Simulation summary

Task: estimate the optB88-vdW result for Ba₂ZrSnO₆ [P4/mmm, tetragonal].
Answer: computed band-gap energy 2.0 eV
In the lab, BaZr0.5Sn0.5O3 (alloy, Pm-3m) shows a band gap of 4.2 eV (UV-vis diffuse reflectance at room temperature).

Task: estimate the ADP (force field) result for the (0 1 0) facet of ZrNb₂ [Fmmm, orthorhombic] (4.9 Å thick).
Answer: surface energy 1.2 J/m²